Simulation summary

1. wurtzite Al0.75Sc0.25N with P on 2.08% of the anion sites, stress-free, one quasi-random Al36Sc12PN47 cell, lowest unconstrained path found for polarization reversal in 48 formula units: HSE06 on r2SCAN+rVV10 geometries theoretical bandgap (at the transition state) 3.81 eV
2. reaction [CH3][N]1[SiH]2[N]([CH3])[C]12[CH3]* → cyclo[C(CH3)(NCH3)N(CH3)SiH]* on Ni/Si-terminated NiSi(010) (axes b < a < c): rev-vdW-DF2 (remark: this method missed its lab check; it probably has a faster way to split; further bonds break past the saddle; the top lies below the separated reactants or products) transition-state level on the energy profile, with the gas-phase reactant as zero -2.90 eV
3. amorphous In-Ga-Zn oxide (In:Ga:Zn = 2:3:1), O atom (bonded to 1 In, 1 Ga and 1 Zn; 3.75 Å from the defect) at an O vacancy holding two H (charge +2; as one H on metal and a hydroxyl; the missing O was bonded to 1 In and 2 Ga; nearest metals Ga at 1.9 Å, In at 2.1 Å, Ga at 2.5 Å, In at 3.1 Å and Ga at 3.5 Å): LAK on r2SCAN geometries (remark: such values missed their lab check; a learned potential made the glass; the sign means little, as η is near 1) ¹⁷O NMR quadrupolar coupling parameter C_Q 3.69 MHz
4. non-crystalline In–Ga–Zn oxide with [In]:[Ga]:[Zn] = 10:1:1, In atom (bonded to 5 O; 3.13 Å from the defect) at interstitial H (charge -1; as H on metal; nearest metals Zn at 1.9 Å, Ga at 2.0 Å, In at 2.1 Å, In at 3.1 Å and In at 3.1 Å): r²SCAN (remark: not checked against measurements; a learned potential made the glass; usually not the lowest form at this charge; without the cell's charged background, about 0.2 eV higher per unit of positive charge; with the core hole its sign may differ) initial-state contribution to the In 1s binding energy shift from the average over In atoms in the defect-free film 0.14 eV, initial-state In 1s core-level binding energy shift relative to the same atom in the defect-free structure -0.04 eV
5. hydroxylated monoclinic HfO2(-111), with 2.3 terminal OH and 2.3 bridging OH per nm², then modified (OH replaced by Br: 0.8 per nm²), recoil ejection of Hf from the surface, kick along the outward normal to the Hf atom, which has 6 Hf-O and 1 Hf-Br bonds to the surface and lies 2.12 Å below the highest atom, 1.31 nm² cell at 0 K: HSE06 on r2SCAN geometries (remark: not checked against measurements) ΔE for removal of neutral Hf to infinity (all atoms frozen) 24.96 eV
6. HCN* → CH* + N* step on the (001) face of Al/Cu-terminated η2-CuAl, indexed with b < c < a: r2SCAN+rVV10//rev-vdW-DF2 (remark: the same calculation in rev-vdW-DF2 missed its lab check; the barrier may be too low, as DFT didn't follow the whole path) activation barrier relative to the adsorbed reactant 1.67 eV, transition-state level on the energy profile, with the gas-phase reactant as zero 0.32 eV
7. Mn impurity at the fcc Rh Σ9 (221)[11̄0] symmetric tilt GB, substitutional at Rh site, 1.15 solute atoms/nm²: r2SCAN + Landauer transport (remark: this method missed its lab check on pure metals' clean boundaries; what a magnetic solute adds depends strongly on the functional; may not be converged) spin-up areal resistance 0.874 fΩ m², spin-down resistance-area product 0.910 fΩ m²
8. gaseous Au(CNMe), name: (methyl isocyanide)gold: G0W0@ωB97X-D3(BJ)//ωB97X-D3(BJ) (remark: not checked against measurements) vertical ionization energy from occupied level 7 (counted from the HOMO, degenerate levels as one) 15.2 eV, vertical ionization energy from occupied level 8 (counted from the HOMO, degenerate levels as one) 15.6 eV, vertical ionization energy from occupied level 9 (counted from the HOMO, degenerate levels as one) 17.3 eV, vertical ionization energy from occupied level 10 (counted from the HOMO, degenerate levels as one) 19.4 eV, vertical ionization energy from occupied level 11 (counted from the HOMO, degenerate levels as one) 25.9 eV, vertical ionization energy from occupied level 12 (counted from the HOMO, degenerate levels as one) 30.9 eV
9. carbon (Fd3̄m), Ru_C, neutral charge state: PBEsol (partly with r2SCAN force constants) + T-matrix (remark: not checked against measurements; from a small supercell, whose images affect the defect strongly) ν_res, lowest resonant scattering frequency of phonons, sharp or broad, from phase shifts 6.1 THz
10. extra carbon atom in an interstitial position near the SiO₂/SiC(112̄0) boundary (4H polytype), 0.7 Å deep in a-SiO₂ from interface 2, 1 C + 1 O bonded in charge state +2, 1 O + 2 Si bonded in charge state -2: HSE06 (remark: one site in one model; includes a wider rearrangement of the stack; this method missed its lab check) defect level (0/-1) above EV of a-SiO₂ 5.23 eV, depth of the (0/-1) defect level below the conduction band edge of amorphous SiO₂ 2.24 eV
11. the gas-phase protolysis RhH(PF3)4 + HCl → RhCl(PF3)4 + H2: ωB97M-V//ωB97X-D3(BJ) transmission coefficient κ (Eckart tunneling, highest TS, 100 °C) 1.2, transmission coefficient κ (Eckart tunneling, highest TS, 200 °C) 1.1, transmission coefficient κ (Eckart tunneling, highest TS, 300 °C) 1.1, transmission coefficient κ (Eckart tunneling, highest TS, 400 °C) 1.1
12. the gas-phase dissociation Pt(CO)2(thf) → Pt(CO)(thf) + CO, thf: tetrahydrofuran: ωB97M-V//ωB97X-D3(BJ) (remark: not checked against measurements) 0 K bond dissociation energy 0.76 eV
13. germanium, Feᵢ, at the measured lattice, charge +1, spin 3/2, about C3v symmetry, nucleus: Ge with 4 Ge at 2.45 to 2.52 Å and 1 Fe at 2.52 Å, 2.52 Å from the atom with the most spin, mean of 3 alike: HSE06 site spin magnetisation (Voronoi-cell integration) 0.020 electrons, l = 0 projected spin population in the atom's PAW sphere 0.001 electrons, Np↑ − Np↓ in the atom's PAW sphere 0.012 electrons, atomic d spin population ρd (PAW sphere) -0.003 electrons
14. bare GaN(10-10), C atom (bonded to H and 2 C, and to Ga of the surface) of intact adsorbed hexafluoroacetylacetone (enol), coverage 1.01 per nm²: PBEsol ΔSCF on r2SCAN+rVV10 geometries (remark: not checked against measurements; at best metastable, as a reacted form is lower) C 1s XPS chemical shift with respect to gaseous hfacH (C bonded to H and 2 C) -2.08 eV
15. In2O3 (Ia-3) with Sb on 1.56% of the In sites (4.8×10²⁰ cm⁻³), periodic array of neutral dopants, site beside 6 O, at the undoped r2SCAN lattice, no spin-orbit coupling: r²SCAN (remark: the same calculation in HSE06 missed its lab check) theoretical bandgap shift upon doping, measured between the host-like band edges -0.099 eV
16. cubic Y2O3 (Ia-3), P migration by the interstitial mechanism, path: the lowest for long-range travel, charge -1: r²SCAN (remark: not checked against measurements) activation energy for migration 1.16 eV
17. anatase titania, Zn_Ti, overall spin moment 2 μB when the defect charge is +2, 1 μB when it is +1: DD-r2SCAN (remark: the same atoms are lower as another defect) total mass-weighted distortion ΔQ (+2/+1) 2.30 amu^½ Å, largest single-atom relaxation between charge states +2 and +1 0.17 Å
18. zinc telluride (F4̄3m): RPBE unit cell dimension a 6.266 Å [expt.: a = 6.101 Å (powder, X-ray diffraction)]
19. hydroxylated monoclinic ZrO2(-111), with 4.5 bridging OH per nm², C atom (bonded to H and 3 F) of intact adsorbed CHF3, coverage 0.75 per nm²: r2SCAN ΔSCF on r2SCAN+rVV10 geometries (remark: not checked against measurements) initial-state contribution to the C 1s core-level shift relative to C bonded to H and 3 F in gaseous CHF₃ 0.05 eV
20. SiO2 on the polar faces of Al0.25Ga0.75N, Al atom (bonded to 4 N at 1.79 to 1.90 Å; 1.8 Å from the defect's centre; 1.5 Å into the Al0.25Ga0.75N from the interface at the N face (000-1) of Al0.25Ga0.75N) at an N dangling bond (backed by two Ga and one Al) (charge -1; 1.0 Å into the Al0.25Ga0.75N from the interface at the N face (000-1) of Al0.25Ga0.75N) in a stack: r2SCAN ΔSCF on HSE06 geometries (remark: atoms' shifts narrowly missed their lab check; one small model of the interface; the frozen core made Al's shifts 12% off in test molecules) Al 2p core-level shift relative to the same atom in the defect-free structure -1.15 eV
21. beta-trisilicon tetranitride (P6₃/m), Irᵢ, charge 0, spin 1/2, about C1 symmetry, nucleus: N with 3 Si at 1.73 to 1.74 Å, 3.18 Å from the atom with the most spin: r2SCAN on HSE06 geometries ¹⁴N nuclear quadrupole coupling constant -2.30 MHz, site spin magnetisation (Voronoi-cell integration) 0.014 electrons
22. (2×2) reconstruction of clean InAs(111)B, reaction Al(CH3)3(g) → Al(CH3)2* + CH3* (dissociative adsorption) at two atoms of one trimer (bare As and bare As), 1.92 nm² surface cell: r2SCAN+rVV10 ZPE(TS) − ZPE(adsorbed state) 0.01 eV, zero-point energy correction to the transition-state energy relative to the separated reactants 0.05 eV, zero-point energy correction to the adsorption energy before reaction 0.04 eV
23. otherwise H-covered 3C-SiC(001)-2×1, reaction SiH2Cl* + H* → SiH2* + HCl(g) (elimination from an adsorbed fragment; the group's Cl leaves with the other site's H, and its Si atom bonds to that site) at the two atoms of one dimer (Si-SiH2Cl and Si-H), 1.52 nm² cell: r2SCAN+rVV10 (remark: not checked against measurements; a higher saddle may lie on the way; other bonds change too) barrier height 2.75 eV, backward barrier from the adsorbed products 0.27 eV
24. amorphous Ga-Zn oxide (Ga:Zn = 1:5), Zn atom (bonded to 4 O; 3.40 Å from the defect) at an O vacancy (charge +2; the missing O was bonded to 4 Zn; nearest metals Zn at 2.1 Å, Zn at 2.4 Å, Zn at 2.6 Å, Zn at 3.0 Å and Ga at 3.2 Å): r²SCAN (remark: such values missed their lab check; a learned potential made the glass; includes a lasting rearrangement of the glass) ⁶⁷Zn C_Q 29.5 MHz, EFG asymmetry parameter η 0.24
25. NH₂/OH/NH-terminated a-Si₂N₂O (1.7, 3.4 and 3.4 groups/nm², respectively), etch step (*NH)2(*O)Si(OH) + HF(g) + NH3(g) → (*NH)2SiF(OH) + *OH + NH3(g) (HF breaking the Si-O back bond, with NH3 as the proton's relay), site: Si, initial bonds: O 1.62 Å, O 1.66 Å, N 1.70 Å, N 1.73 Å, bond broken: 1.66 Å, cell area: 1.18 nm²: rev-vdW-DF2//r2SCAN+rVV10 (remark: r2SCAN+rVV10 missed its lab check on barriers; a higher saddle may lie on the way; a proton is already shared or passed in the adsorbed state; its edge-sharing tetrahedra may be unusually reactive; one patch of a glass that a learned potential made; one site of one small amorphous model; the surface is metastable, as it has a lower form) E_act (adsorbed reactants → TS) 1.41 eV
26. NiAl(110) (clean surface), W atom (bonded to O and 4 Cl, and to Ni of the surface) of intact adsorbed WOCl4, adsorption density 1.08 nm⁻²: RPBE ΔSCF on r2SCAN+rVV10 geometries (remark: its lab check passed, but had no case like this; partly dissociated, with a bond stretched by over 18%; its calibration, in a metal, may not carry over; less sure for a transition metal in a compound) BE(W 4f7/2) relative to the Fermi edge with single-line experimental calibration 32.76 eV
27. aluminium nitride, Sc_Al-V_Al associate, charge 0, spin 3/2, about Cs symmetry, nucleus: N with 3 Al at 1.88 to 1.91 Å, 3.5 Å from the atom with the most spin: r2SCAN on HSE06 geometries ¹⁴N nuclear quadrupole coupling constant 4.44 MHz, site spin magnetisation (Voronoi-cell integration) 0.697 electrons
28. breakdown of Ru(CO)₅ already adsorbed on ruthenium (0001) into Ru(CO)₄* and CO*: harmonic transition-state theory on rev-vdW-DF2 (remark: this method missed its lab check on barriers; a ligand is bound by another atom than usual; it probably has a faster way to split) log10 of the forward rate constant in s⁻¹ at 200 °C 12.5, log10 of the forward rate constant in s⁻¹ at 300 °C 12.6, log10 of the forward rate constant in s⁻¹ at 400 °C 12.6
29. CH₃CH₂NHCH₃/CoSi₂(110) with mixed Co/Si termination: r2SCAN+rVV10//rev-vdW-DF2 (remark: the same calculation in rev-vdW-DF2 missed its lab check on binding energies) ΔG_ads (harmonic approximation, 200 °C, 10 Pa) -0.01 eV, ΔG_ads (harmonic approximation, 300 °C, 10 Pa) 0.25 eV, ΔG_ads (harmonic approximation, 400 °C, 10 Pa) 0.50 eV
30. ordered Hf₀.₅Zr₀.₅O₂ (P2₁), Pt_Zr, ordered phase of the alloy: DD-RSH-CAM (remark: this charge state isn't settled) nearest-neighbour Pt–O distance, charge state +4 1.89 Å, Δr(Pt) from the lattice site, q = +4 0.33 Å
31. non-crystalline In–Ga–Zn oxide with [In]:[Ga]:[Zn] = 3:1:1, O atom (bonded to 3 In; 2.95 Å from the defect) at an O vacancy (charge 0; the missing O was bonded to 3 In; nearest metals In at 1.7 Å, In at 1.9 Å, In at 2.0 Å, In at 3.6 Å and Zn at 3.7 Å): r²SCAN (remark: such values missed their lab check; a learned potential made the glass) ¹⁷O NMR quadrupolar coupling parameter C_Q 3.50 MHz, EFG asymmetry parameter η 0.34
32. α-cristobalite SiO2(101) with 4.9 single silanols per nm², gain peak (mostly the O-H stretch of OH bonded to Hf) in the infrared difference spectrum (after less before, reacting groups only, field normal to the surface, 20 cm-1 line width) of the step Hf-O-H* + AlMe3 → Hf-O-AlMe2* + CH4 (earlier: HfCl4 binds at O-H and loses Cl as HCl, then H2O replaces the grafted group's Cl with OH, releasing HCl (three times)), 1.6 nm² cell: r2SCAN+rVV10 (remark: not checked against measurements; the product may have lower forms) increase in infrared intensity per cell (equivalent single line of the same height) 53 km/mol